| formula | space group | system | method | remark | V/N [Å³/atom] | measured |
|---|---|---|---|---|---|---|
| Pb2TiSiO6 | Fm-3m, cubic | - | DFT (PBE) | - | 12 | - |
| CuAu-ordered GaAlN2 | - | -1.5% [001] uniaxial strain | DFT-LDA | - | 11 | - |
| strontium hafnium zirconium oxide (Sr2HfZrO6) | P4/mmm, tetragonal | - | MACE-MPA-0 (machine-learned potential) | - | 14 | - |
| Sn5Ge3O8 | Cm, monoclinic | external pressure of 1.5 GPa | rev-vdW-DF2 | - | 16 | - |
| cobalt silver aluminum arsenide (Co2Ag2AlAs) | P3m1, trigonal | +4.5% [0001] uniaxial strain | optB86b-vdW | - | 15 | - |
| Ti-W-Al compound TiWAl6 | C2/m, monoclinic | - | EAM (force field) | doubtful: it relaxed to a cell whose proportions differ from the given one's by over 8% | 17 | - |
| magnesium zinc oxide (Mg3Zn2O5) | C2/m, monoclinic | +0.8% isotropic strain within the (001) plane | rigid-ion Morse (force field) | - | 9 | - |
| Nb2W2S7Se | Pm | -3.6% uniaxial strain along [100] | GFN1-xTB (tight binding) | doubtful: this method may have relaxed the cell to another structure than the given one | 16 | - |
| tungsten molybdenum oxide (WMoO6) | Pmm2, orthorhombic | -1.5% [100] uniaxial strain | DFT (PBE) | - | 14 | - |
| HfSi2O6 | C222, orthorhombic | - | PET-OMat-S (machine-learned potential) | - | 17 | - |
| PbSnSSe | Pmm2, orthorhombic | -1.5% isotropic strain within the (001) plane | optB86b-vdW | - | 27 | - |
| face-centered cubic Pd | - | - | GFN1-xTB (tight binding) | - | 16 | volume 14.71 Å³/atom (diffraction) |
| In | I4/mmm | +2.4% biaxial strain in the (001) plane | PET-MAD-S 1.6 (machine-learned potential) | - | 26 | unstrained In (I4/mmm): volume 26.02 Å³/atom (diffraction) |
| cadmium platinum hydride (CdPtH6) | R-3, rhombohedral | - | DFT (PBEsol) | - | 9 | - |
| hafnium titanium nitride (HfTiN2) | P-6m2, hexagonal | - | DFT (PBE) | - | 11 | - |
| Pb2GeSe3 | P-3m1, trigonal | P-3m1 chemical order, 33% hetero-pairs | PET-MAD-S 1.6 (machine-learned potential) | - | 27 | - |
| blue gold (AuIn2) | - | - | SevenNet-0 (machine-learned potential) | - | 25 | volume 22.91 Å³/atom (diffraction) |
| Sb2Co2Ga2O9 | Pbam | - | PBE+U | - | 12 | - |
| La-Hf-Zr compound LaHf2Zr | Pmm2, orthorhombic | - | DFT (PBE) | - | 26 | - |
| lead zirconium titanium oxide (Pb2ZrTiO6) | P4mm, tetragonal | - | DFT (PBEsol) | - | 14 | - |
| yttrium indium nitride (YIn3N4) | Cmmm, orthorhombic | - | PET-MAD-S 1.6 (machine-learned potential) | - | 13 | - |
| C15 MgZn2 | Fd-3m | -3% biaxial strain in the (001) plane | DFT (PBE) | - | 16 | unstrained MgZn2 (P63/mmc): volume 16.23 Å³/atom (diffraction) |
| aluminum indium nitride (AlInN2) | R3m, rhombohedral | - | PET-OMAD-S (machine-learned potential) | - | 13 | - |
| Y-Ag compound YAg | Cmcm, orthorhombic | - | DFT (PBEsol) | - | 23 | YAg (Pm-3m): volume 23.70 Å³/atom (diffraction) |
| zirconium titanium silicide (ZrTiSi2) | Pmc2_1, orthorhombic | - | DFT (PBE) | - | 16 | - |
| Fe-Pt-Ni compound Fe4PtNi3 | I4/mmm, tetragonal | - | DFT (PBEsol) | - | 12 | - |
| SrCu2P2O6 | I4/mcm, tetragonal | - | DFT (PBE) | - | 15 | - |
| Mo | Fm-3m | - | EAM (force field) | - | 17 | Mo (Im-3m): volume 15.59 Å³/atom (diffraction) |
| B2 CuPd | Pm-3m | -2% biaxial strain in the (001) plane | revPBE | - | 14 | unstrained CuPd (Pm-3m): volume 13.34 Å³/atom (diffraction) |
| Ca | Im-3m | - | r2SCAN meta-GGA | - | 43 | Ca (Fm-3m): volume 43.63 Å³/atom (299 K, diffraction) |
| PbSc2B2O7 | R32 | +2% uniaxial strain along [0001] | DFT (PBE) | - | 17 | - |
| Ag-Pt-Au compound AgPt3Au2 | C2, monoclinic | +1.6% isotropic strain within the (001) plane | r2SCAN meta-GGA | - | 17 | - |